DFT results

HSE06@PBE run on CsRbHfF6 (space group P3m1), +3% uniaxial strain along [11-20] finished: calculated bandgap energy = 9.14 eV
DFT (PBEsol) run on Ba2MnVO6 (space group Pmm2), +1.5% biaxial strain in the (001) plane finished: calculated bandgap energy = 0.00 eV
PW91 run on GeSi₃Ti₄ (space group P2/m), biaxially strained by -1.2% in the (001) plane finished: calculated bandgap energy = 0.00 eV
HSE06 hybrid DFT run on FH₃O, 2D form finished: calculated bandgap energy = 9.00 eV
AM05 run on orthorhombic La₂O₅Ti, uniaxially strained by -3% along [100], zero transverse strain finished: calculated bandgap energy = 3.37 eV
PW91 run on AuCuSn2 (space group R-3), +2% biaxial strain in the (0001) plane, other dimensions held finished: calculated bandgap energy = 0.00 eV
RPBE run on LaAlO3 (space group P3m1) finished: calculated bandgap energy = 1.87 eV [experimental value: LaAlO3 (rhombohedral perovskite, R-3c): band gap 5.5 eV (single crystal, 300 K, VUV optical absorption)]
vdW-DF-C09 run on O₆SnSrTi₂ (space group P4/mmm) finished: calculated bandgap energy = 1.56 eV
HSEsol run on MgSeTe₄Zn₄ (space group Imm2) finished: calculated bandgap energy = 1.96 eV
mBJ run on B₂GeO₆Pb (space group R3̄), biaxially strained by -0.5% in the (0001) plane finished: calculated bandgap energy = 5.18 eV
DFT (PBE) run on Mo₃ReS₈ (space group P6̄m2), at 6 gigapascals finished: calculated bandgap energy = 0.00 eV
PBE+D3 run on thortveitite-type copper(II) pyroarsenate (remark: not the ground state) finished: calculated bandgap energy = 1.35 eV
HSE06@PBE run on SSeZr (space group P3̄m1), constrained to the SnSSe lattice finished: calculated bandgap energy = 1.47 eV [experimental value: SSeZr (P-3m1): band gap 1.46 eV (single crystal, n-type, approximate)]
MS2 run on Al₂AsP (space group R3m), +1% strain applied along the [0001] axis finished: calculated bandgap energy = 1.71 eV
DFT (PBEsol) run on HfS₂ (hafnium disulphide), 2D form finished: calculated bandgap energy = 1.11 eV
mBJ run on B3N2P (space group Imm2), +1.6% uniaxial strain along [100] finished: calculated bandgap energy = 1.90 eV
DFT (PBEsol) run on In2GaAlN4 (space group Cm), +1.5% uniaxial strain along [100] finished: calculated bandgap energy = 0.44 eV
HSE06@PBE run on GeO2 (space group P-3m1) finished: calculated bandgap energy = 4.71 eV [experimental value: GeO2 (rutile, P42/mnm): optical gap 5.35 eV (direct-allowed transition)]
vdW-DF-cx run on O₆Pb₂SnZr (space group Pmm2), constrained to the Pb₂TiSnO₆ lattice finished: calculated bandgap energy = 2.40 eV
GW (G₀W₀@PBE) run on STeW (space group R3m) finished: calculated bandgap energy = 0.78 eV
RPBE run on C₄HfZr₃ (space group Pm3̄m), biaxially strained by -2.4% in the (110) plane finished: calculated bandgap energy = 0.00 eV
optB86b-vdW run on Pb₃Y₅ (space group P6₃/mcm), biaxially strained by +1% in the (101̄0) plane finished: calculated bandgap energy = 0.00 eV
r2SCAN+D3(BJ) run on Mo₃S₈Ta (space group P6̄m2), +1.5% strain applied along the [0001] axis finished: calculated bandgap energy = 0.00 eV
DFT-LDA run on CdAs₂O₆ (cadmium metaarsenate) (space group P3̄1m), +1.5% equibiaxial strain in (0001), other strain components zero finished: calculated bandgap energy = 1.56 eV
DFT (PBEsol) run on Ge₉Si (space group R3m), shear strain of +0.75% between the [11̄00] and [0001] directions finished: calculated bandgap energy = 0.00 eV
WC run on LaOCl (lanthanum oxychloride) (space group P4/nmm) finished: calculated bandgap energy = 3.85 eV
DFT (PBE) run on GaN (gallium(III) nitride) finished: calculated bandgap energy = 1.74 eV [experimental value: band gap 3.4 eV (bulk)]
DFT-LDA run on CdPSe₃, 2D form finished: calculated bandgap energy = 1.30 eV
B3LYP run on AlSb (aluminum antimonide), +1.5% strain applied along the [001] axis finished: calculated bandgap energy = 2.43 eV [experimental value: unstrained AlSb (zincblende, F-43m): band gap 1.62 eV]
B3LYP run on AlCu₂GaO₄ (space group P3̄m1), biaxially strained by +2.4% in the (101̄0) plane finished: calculated bandgap energy = 3.03 eV [experimental value: unstrained CuAl0.5Ga0.5O2 (alloy, R-3m): band gap 2.84 eV (optical absorption)]
HSE06@PBE run on Na4Ag4SeSTe2 (space group I4mm), +2.4% biaxial strain in the (001) plane finished: calculated bandgap energy = 0.95 eV
rVV10 run on Ge₂O₅SnZn (space group P3m1) finished: calculated bandgap energy = 0.00 eV